Simulation summary

Within PET-OMat-S (machine-learned potential), Ru4IrNi3 (space group Fmm2, orthorhombic) (biaxial ε∥ = -1%, (010) plane) is found to have a V/N of 12.7 Å³/atom.
wurtzite AgI was studied in PBEsol (remark: without LO-TO splitting), where its highest optical phonon frequency at Γ equals 124 cm⁻¹. When AgI (P63mc) is measured, the highest zone-centre phonon is 112 cm⁻¹ (nanostructure, Raman scattering).
ordered Y3Ta0.5Nb0.5O7 (space group C2/m, monoclinic) was studied in SevenNet-l3i5+D3(BJ) (machine-learned potential), where its formation enthalpy equals -3.40 eV/atom.
Within rev-vdW-DF2, ZrPbS4 (space group P3m1, trigonal) is found to have a V/N of 23.5 Å³/atom.
Li3VO4 (space group Pmn21, orthorhombic) (ε = +1.6% along [010], all other strain components zero) was studied in PBE, where its static εr equals 7.2. When unstrained Li3VO4 (Pmn21) is measured, the static permittivity is 6.65 (powder, microwave dielectric measurement).
Within PET-MAD-S 1.6 (machine-learned potential), CsTlPtCl3Br3 (space group R3m, rhombohedral) is found to have a K0 of 14 GPa.
CaCrNbO5 (space group C2/c, monoclinic) was studied in PBE+U, where its maximum local spin moment equals 2.850 Bohr magnetons.
MgCd4Zn3O8 (space group Pm) was studied in r2SCAN, where its V/N equals 14.0 Å³/atom.
Within PBEsol, Mn2CuZn (space group P4/mmm) (on the lattice of Mn2AuZn) is found to have a mean NN distance of 2.633 angstrom and a ⟨dNN⟩ (Cu site, 14-fold coordination) of 2.805 angstrom.
TiO2 (space group P21/c, monoclinic) (cell parameters taken from HfO2) was studied in r²SCAN+rVV10 (remark: doubtful), where its harmonic average of the effective mass of holes over crystal directions equals 1.827 m0. In the lab, unstrained TiO2 (anatase, I41/amd) shows a hole mass of 0.8 m_e (298 K).
ordered Sn0.5Si0.5O2 (space group Cmmm, orthorhombic) (cell parameters taken from TiSiO4) was studied in GW (G₀W₀@LDA), where its calculated minimum direct band gap equals 5.600 eV.
ZnGeO2 (space group C2/m, monoclinic) (at 3 GPa) was studied in LDA, where its V/N equals 10.9 Å³/atom.
Within rev-vdW-DF2, ordered W0.75Mo0.25S0.25Se1.75 (space group P3m1, trigonal) (biaxial ε∥ = -1%, (0001) plane) is found to have a V/N of 19.9 Å³/atom.
ordered Sn0.5Ge0.5Se (space group Pmn21, orthorhombic) was studied in r²SCAN+rVV10 (remark: doubtful: it includes the strain energy of another functional's geometry), where its formation enthalpy equals -0.34 eV/atom.
Sr2CoMnO5 (space group Ima2, orthorhombic) was studied in PBE+U, where its magnetic moment equals 0.01 Bohr magnetons per atom.
Within PBEsol, T2-phase NaNbO3 (biaxial ε∥ = +1%, (100) plane) is found to have an energy difference ΔE with respect to the unstrained lattice of 2.356 meV/atom and a direction-averaged in-plane stress σip (positive for tension) of 3.447 GPa.